Crystal	Symmetry	Case	Theory	Result	expt.
YAlO3	Pnma	-	DFT-PBEsol	bulk modulus 203 GPa	bulk modulus = 192 GPa
MoTeS	R3m	-	r2SCAN+rVV10	net magnetic moment 0.0 μB/atom	-
delafossite AgInO<sub>2</sub>	R-3m	-	r2SCAN+rVV10	net magnetic moment 0.0 μB/atom	-
AgPbSbTe<sub>3</sub>	P3m1	-	r2SCAN+rVV10	volume 30 Å³/atom	-
Zr2W3Si4	Pnma	(301) surface	DFT (r2SCAN)	surface energy 2.1 J/m2	-
AgCu2SbSe4	I-42m	(101) surface	r2SCAN+rVV10	surface energy 0.4 J/m2	-
ZrNbAg	P4/nmm	-	r2SCAN, harmonic	lowest optical phonon at Γ (negative if imaginary) by r2SCAN 79 cm⁻¹; highest phonon at Γ without the LO shift by r2SCAN 227 cm⁻¹; lowest phonon among the waves that double the cell (negative if imaginary) by r2SCAN 34 cm⁻¹; most imaginary phonon (negative, or 0 if there is none) by r2SCAN 0 cm⁻¹; top of the phonon spectrum by r2SCAN 227 cm⁻¹; mean phonon frequency by r2SCAN 139 cm⁻¹	-
Mn<sub>3</sub>GaC	Pm-3m	-	r2SCAN+rVV10	net magnetic moment 0.0 μB/atom	saturation moment per atom = 0.6622 μB (powder, in a saturating field, 4.2 K, high-field magnetisation)
MnTi<sub>2</sub>O<sub>6</sub>	P4<sub>2</sub>/mnm	-	r2SCAN+U	largest atomic moment 2.59 μB; magnetisation 0.00 T; lead of parallel spins over the best other order -3 meV per magnetic atom	-
Ta<sub>4</sub>TeSe	P4mm	-	r2SCAN+D4	net magnetic moment 0.0 μB/atom	-
CaSc<sub>2</sub>O<sub>4</sub>	Fd-3m	-	hybrid DFT (HSE06)	volume 13 Å³/atom	CaSc2O4 (Pnma): volume = 11.80 Å³/atom (diffraction)
Na<sub>3</sub>MoCl<sub>6</sub>(10-10)	P-31c	-	r2SCAN+U+rVV10	surface energy 0.3 J/m2	-
Mn<sub>3</sub>Pt	P6<sub>3</sub>/mmc	-	DFT (r2SCAN)	bulk modulus 120 GPa	Mn3Pt (Pm-3m): bulk modulus = 111 GPa
Sc<sub>12</sub>Al<sub>11</sub>SbN<sub>24</sub>	Pm	-	a learned potential, harmonic, on a structure that the potential relaxed and DFT didn't	lowest optical phonon at Γ (negative if imaginary) by a learned potential -100 cm⁻¹; highest phonon at Γ without the LO shift by a learned potential 798 cm⁻¹; lowest phonon among the waves that double the cell (negative if imaginary) by a learned potential -124 cm⁻¹; most imaginary phonon (negative, or 0 if there is none) by a learned potential -124 cm⁻¹; top of the phonon spectrum by a learned potential 863 cm⁻¹	-
Ce2CoSb4	P-4m2	-	r2SCAN+rVV10	density 7.48 g/cm³; energy above competing phases 40 meV/atom; cohesive energy 4.35 eV/atom; states at Fermi level 0.76 per eV per atom	-
LiFeTiO4	Imma	-	r2SCANh	largest atomic moment 3.98 μB; magnetisation 0.00 T; lead of parallel spins over the best other order -15 meV per magnetic atom	LiFeTiO4 (spinel, Fd-3m): saturation moment per atom = 0.02 μB (quenched from 1000 °C)
Cs<sub>16</sub>Hg<sub>7</sub>SnI<sub>8</sub>Br<sub>24</sub>(001)	Cm	-	DFT (r2SCAN)	surface energy 0.1 J/m2	-
Er<sub>2</sub>CBi	P6<sub>3</sub>/mmc	-	DFT (r2SCAN)	formation energy -0.8 eV/atom	-
Cu<sub>3</sub>Nb<sub>2</sub>O<sub>8</sub>	P-1	-	r2SCAN+U	density 5.59 g/cm³; energy above competing phases 16 meV/atom	-
VNiSi	Pnma	(210) surface	RPBE	adsorption energy of H by RPBE -0.65 eV; adsorption energy of N by RPBE -0.98 eV; adsorption energy of H less that of N by RPBE 0.33 eV	-
KPrCdTe<sub>3</sub>	Cmcm	-	r2SCAN+rVV10	volume 35 Å³/atom	-
Ti4N	Pmna	-	DFT (r2SCAN)	formation energy -0.8 eV/atom	-
2H-CuAlO<sub>2</sub>	P6<sub>3</sub>/mmc	-	DD-r2SCANH with spin-orbit coupling	excess of the least direct gap over the band gap by DD-r2SCANH 0.44 eV	-
BaGd<sub>2</sub>Se<sub>6</sub>	Immm	-	DFT (r2SCAN)	shear modulus 23 GPa; Young's modulus 59 GPa	-